First-principles data

HSEsol gives Ni2ZrAl (space group Fm-3m) a heat of formation of -0.66 eV atom⁻¹.

r²SCAN+rVV10, corrected for spin-orbit coupling predicts that α-Pt$_2$Si has a heat of formation of -0.71 eV atom⁻¹. As measured, Pt2Si (I4/mmm) has a formation enthalpy of -190 kJ/mol (298.15 K, calorimetry).

LAK gives monoclinic NaSb (space group P2$_1$/c) a computed electronic band gap of 0.73 eV. Measurements on it find a band gap of 0.8 eV (monoclinic, approximate).

PBE0 predicts that zircon-type LuVO4 (space group I41/amd) (on the r2SCAN structure) has a computed electronic band gap of 5.24 eV. When LuVO4 (I41/amd) is measured, the optical gap is 3.76 eV (at an unstated temperature, by optical absorption, on a single crystal).

r²SCAN, corrected for spin-orbit coupling gives zinc-blende BeTe a computed E$_g$ (direct) of 3.72 eV. In experiments on BeTe (F-43m), the smallest direct gap is 4.1 eV (zinc blende, 300 K, optical reflection).

r²SCAN+D3 gives hexagonal YMnO$_3$ (space group P6$_3$cm) a computed E$_g$ (direct) of 1.00 eV. In the lab, it shows an optical gap of 1.35 eV (powder, absorption edge).

B3LYP predicts that hexagonal Ti$_3$AlC$_2$ (space group P6$_3$/mmc) has a mean atomic volume of 12.8 Å³/atom.

r²SCAN predicts that orthorhombic VOCl (space group Pmmn) has a computed E$_g$ (direct) of 0.98 eV. Experiment gives it a band gap of 2.0 eV (orthorhombic layered oxyhalide (FeOCl type), optical absorption).

PBE0 gives orthorhombic Sr(N$_3$)$_2$ (space group Fddd) a heat of formation of -0.09 eV atom⁻¹. As measured, it has a formation enthalpy of 0.0105 eV/atom.

optB88-vdW gives NaOsO3 (space group Pnma) an a-axis lattice constant of 5.406 Å, a b of 7.593 Å and a c of 5.339 Å. Experiment gives NaOsO3 (Pnma) a = 5.383, b = 7.576, c = 5.324 Å (powder, X-ray diffraction at ambient conditions, on the paper's own axes).

vdW-DF3-opt2 gives beta-K$_2$SO$_4$ a mean atomic volume of 15.1 Å³/atom. In the lab, it shows a volume of 15.50 Å³/atom (diffraction).

BEEF-vdW gives B2 HfRu (space group Pm-3m) an a-axis lattice constant of 3.251 Å. Experiment gives it a = 3.225 Å (diffraction).